Q: What does r2SCAN meta-GGA give for trigonal Nb6Mn6Ge3SiBAs [#143]?
A: The compression modulus is 162 GPa.

Task: estimate the r2SCAN meta-GGA result for TiVZn6 [Fm-3m].
Answer: compression modulus 106 GPa

Task: estimate the r2SCAN meta-GGA result for FeCoSi4 [P4/mmm] (no spin).
Answer: compression modulus 194 GPa

Task: estimate the r2SCAN meta-GGA result for tetragonal SrIrGa [#129].
Answer: compression modulus 46 GPa

Task: estimate the r2SCAN+U result for V5SiO8 [F-43m].
Answer: compression modulus 194 GPa

Q: What does r2SCAN meta-GGA give for BaCrS2 [P4/nmm]?
A: The compression modulus is 56 GPa.

Q: What does r2SCAN+rVV10 give for monoclinic InBi2 [#12]?
A: The compression modulus is 42 GPa.

Task: estimate the r2SCAN+U result for cubic Co3O4.
Answer: compression modulus 220 GPa
When Co3O4 (Fd-3m) is measured, the bulk modulus is 190.5 GPa (polycrystal, 295 K, resonant ultrasound spectroscopy).

Task: estimate the r2SCAN meta-GGA result for monoclinic BeWO3 [#14].
Answer: compression modulus 260 GPa

Q: What does r2SCAN+rVV10 give for tetragonal BiIn2Te4 [#87]?
A: The compression modulus is 20 GPa.

Q: What does r2SCAN meta-GGA give for cubic Ta3MoMn4 [#229]?
A: The compression modulus is 261 GPa.

Task: estimate the r2SCAN+rVV10 result for hexagonal BN.
Answer: compression modulus 145 GPa
Measurements on it find a bulk modulus of 36.5 GPa (hexagonal (graphite-like), 300 K).

Task: estimate the r2SCAN meta-GGA result for Co3Pt [P4/mmm].
Answer: compression modulus 213 GPa

Q: What does r2SCAN meta-GGA give for cubic ordered W0.875Mo0.125 [#229]?
A: The compression modulus is 314 GPa.

Task: estimate the r2SCAN meta-GGA result for tetragonal Sc5PdH4 [#123].
Answer: compression modulus 81 GPa

Task: estimate the r2SCAN+U result for orthorhombic Ba2La4CuPtO10 [#65].
Answer: compression modulus 124 GPa